DFT results

rev-vdW-DF2 predicts that trigonal NbWSn$_2$Te$_8$ [P3m1, no. 156] (external pressure of 6 GPa) has a unit-cell parameter a of 3.456 Å, a cell length c of 28.82 Å, a density of 8.550 g/cm3, an average nearest-neighbor distance of 2.936 Å and a Te-site bond distance averaged over the first neighbor shell of 3.031 Å.

DFT (PBEsol) gives B32 LiGa (keeping the LiAl lattice) a frequency of the lowest Γ-point optical mode (negative values denote imaginary frequencies) of 153.6 cm-1.

PET-OMat-S (machine-learned potential) gives monoclinic PtNiGeSi [Pm, no. 6] an E$_f$ of -0.47 eV atom⁻¹.

PBE+U gives trigonal Zn$_2$SSe [P3m1, no. 156] a direction-averaged hole mass m$_h$ (harmonic mean) of 0.361 m_0.

DFT (PBEsol) predicts that GaAl3N4 [Pm] (+2% biaxial strain in the (010) plane) has a unit-cell parameter a of 5.144 Å, a length of lattice vector b of 3.095 Å, a cell length c of 5.526 Å, a density of 3.901 g/cm3, an average nearest-neighbor distance of 1.912 Å and a min. N–1NN distance of 1.902 Å.

revPBE gives hexagonal BaBe$_3$O$_4$ [P$\bar{6}$2c, no. 190] (keeping the SrBe$_3$O$_4$ lattice) a calculated smallest valence-to-conduction band gap at the same k-point of 4.692 eV.

MACE-MPA-0 (machine-learned potential) predicts that orthorhombic PbTiO$_3$ [Amm2, no. 38] (remark: without LO-TO splitting) has a highest Γ-point phonon frequency of 587 cm-1. Experimentally, PbTiO3 (tetragonal perovskite, P4mm) has a highest zone-centre phonon of 626.8 cm⁻¹ (ceramic, 300 K, unpolarised Raman).

SevenNet-0 (machine-learned potential) gives orthorhombic Pb$_2$SbNbO$_6$ [Amm2, no. 38] a mean atomic volume of 16.8 Å³ per atom.

hybrid DFT (HSE06) predicts that β-CuCl has a calculated VBM–CBM gap of 2.47 eV. Experimentally, CuCl (γ) has a band gap of 3.4 eV (direct).

DFT (r2SCAN) predicts that Sc4Al3N7 [R-3m] (+1% biaxial strain in the (0001) plane) has a mean atomic volume of 10.3 Å³ per atom.

DFT (LDA) gives Co2Ni2Si7Ge [Fmm2] a calculated VBM–CBM gap of 0.00 eV.

HSE06+D3(BJ)-ATM predicts that Ba2ScTaO6 [P4/mmm] (-3.6% biaxial strain in the (001) plane, other dimensions held) has a calculated VBM–CBM gap of 2.35 eV. When unstrained Ba2ScTaO6 (Fm-3m) is measured, the band gap is 4.66 eV (powder, diffuse reflectance).

DFT (PBE) gives trigonal RbAgGeF$_6$ [P3m1, no. 156] ([0001] axis strained uniaxially by +0.8%) an energy difference ΔE with respect to the unstrained lattice of -0.083 meV per atom and an applied uniaxial stress (σ > 0 for tension) of 0.111 GPa.

DFT (LDA) gives an ultrathin sheet of CrPSe$_4$ (under an in-plane biaxial strain of +6%) a net magnetization of 0.50 μB/atom.

DFT (LDA) predicts that ScAl3C3 [P63/mmc] (+1% uniaxial strain along [0001]) (remark: without LO-TO splitting) has a highest Γ-point phonon frequency of 804 cm-1.

PET-OMAD-S (machine-learned potential) gives TaW2N3 [P-6m2] (-2% biaxial strain in the (0001) plane) a mean atomic volume of 10.0 Å³ per atom.

DFT (r2SCAN) gives tetragonal LuPd$_2$Si$_2$ [I4/mmm, no. 139] an E$_f$ of -0.92 eV atom⁻¹.

GFN1-xTB (tight binding) gives hexagonal WMoS$_4$ [P$\bar{6}$m2, no. 187] (+4.5% biaxial strain parallel to (0001), zero out-of-plane strain) (remark: doubtful: it relaxed to a cell whose proportions differ from the given one's by over 8%) an energy difference ΔE with respect to the unstrained lattice of 44.05 meV per atom and a direction-averaged in-plane stress σ$_{ip}$ (positive for tension) of 8.316 GPa.

revTPSS gives GeSnC [P3m1] (remark: doubtful: it includes the strain energy of another functional's geometry) an E$_f$ of 1.41 eV atom⁻¹.

DFT (PBEsol) predicts that orthorhombic HfTiSi$_2$ [Cmmm, no. 65] (remark: doubtful: it includes the strain energy of another functional's geometry) has an E$_f$ of -0.56 eV atom⁻¹.

HSE06@PBE predicts that MgS [P63mc] (+2.4% biaxial strain in the (0001) plane) has a calculated VBM–CBM gap of 4.30 eV.

DFT (PBEsol) predicts that a sheet of SnBiSbTe4 has a calculated smallest valence-to-conduction band gap at the same k-point of 0.808 eV.

DFT (PBE) gives orthorhombic TiSnS$_4$ [Imma, no. 74] (external pressure of 2 GPa) a mean atomic volume of 21.6 Å³ per atom.

HSE06@PBE gives La3AgSnS7 [P63] (on the lattice of La3AgGeS7) a calculated VBM–CBM gap of 3.23 eV.